First-principles data

HfTaTi2O8 (C2/m), +4.5% biaxial strain in the (001) plane by r²SCAN → average DOS within approximately ±0.4 eV of the Fermi level 0.228 states/eV per atom, spin polarization near the Fermi level 90.61 %, largest single-site spin moment (m_max) 0.440 μB, strain energy 45.99 meV/atom, direction-averaged in-plane stress σip (positive for tension) 14.28 GPa
tetragonal Fe1 Mn3 Ti4 (P4/mmm) by PBEsol → average DOS within approximately ±0.4 eV of the Fermi level 1.052 states/eV per atom
rhombohedral B13C2 by PBEsol → average DOS within approximately ±0.4 eV of the Fermi level 0.217 states/eV per atom, G_Hill 153.0 GPa, E_Hill 375.2 GPa, second-order elastic constant C11 520.5 GPa, second-order elastic constant C12 129.1 GPa, second-order elastic constant C13 79.43 GPa [experiment: shear modulus = 203 GPa, Young's modulus = 475 GPa]
trigonal Au1 Co1 Cu4 Sn6 (P-3m1), 10 GPa by HSE06 → average DOS within approximately ±0.4 eV of the Fermi level 0.274 states/eV per atom
La4Bi3Te (P2/c) by HSE06 → average DOS within approximately ±0.4 eV of the Fermi level 0.274 states/eV per atom
monoclinic Au5 Mo1 (P2/m), (001) in-plane biaxial strain of +1.6% by HSE06 → average DOS within approximately ±0.4 eV of the Fermi level 0.323 states/eV per atom, largest single-site spin moment (m_max) 2.711 μB
orthorhombic Ni6 Pd2 Sb1 Sn3 (Pmm2) by v2-sregTM → average DOS within approximately ±0.4 eV of the Fermi level 0.644 states/eV per atom
tetragonal Co1 Cu2 Mn1 Te4 (P-42m) by r²SCAN → average DOS within approximately ±0.4 eV of the Fermi level 0.504 states/eV per atom, largest single-site spin moment (m_max) 3.812 μB
trigonal C6 Ge2 Pb3 Si5 (P3m1) by vdW-DF-cx → average DOS within approximately ±0.4 eV of the Fermi level 0.228 states/eV per atom
hexagonal In1 Mo3 O9 (P6mm), [0001] axis strained uniaxially by +2.4% by PBEsol+SOC → average DOS within approximately ±0.4 eV of the Fermi level 0.307 states/eV per atom, largest single-site spin moment (m_max) 0.238 μB, magnitude of the largest atomic orbital magnetic moment 0.034 μB
orthorhombic Fe1 Pd2 (Pnma) by r²SCAN → average DOS within approximately ±0.4 eV of the Fermi level 0.685 states/eV per atom, spin polarization near the Fermi level -66.40 %, largest single-site spin moment (m_max) 3.392 μB
TaNb2MoS8 (Pmm2) by rev-vdW-DF2 → average DOS within approximately ±0.4 eV of the Fermi level 0.592 states/eV per atom
monoclinic Mo1 S8 Ti2 Zr1 (P2/m) by LDA → average DOS within approximately ±0.4 eV of the Fermi level 0.453 states/eV per atom, largest single-site spin moment (m_max) 0.001 μB
LuPdAl (Pnma) by PBEsol+SOC → average DOS within approximately ±0.4 eV of the Fermi level 0.478 states/eV per atom
orthorhombic Cu4 Pd8 Sc3 Y1 (Immm), uniaxial strain ∥ [001]: +1.5%, transverse dimensions constant by r²SCAN → average DOS within approximately ±0.4 eV of the Fermi level 0.306 states/eV per atom, strain energy 2.068 meV/atom, longitudinal stress in uniaxial tension (+) or compression (−) 3.010 GPa
triclinic Ge4 Pt2 Ta3 Zr1 (P-1) by r²SCAN+D3(BJ)-ATM → average DOS within approximately ±0.4 eV of the Fermi level 0.346 states/eV per atom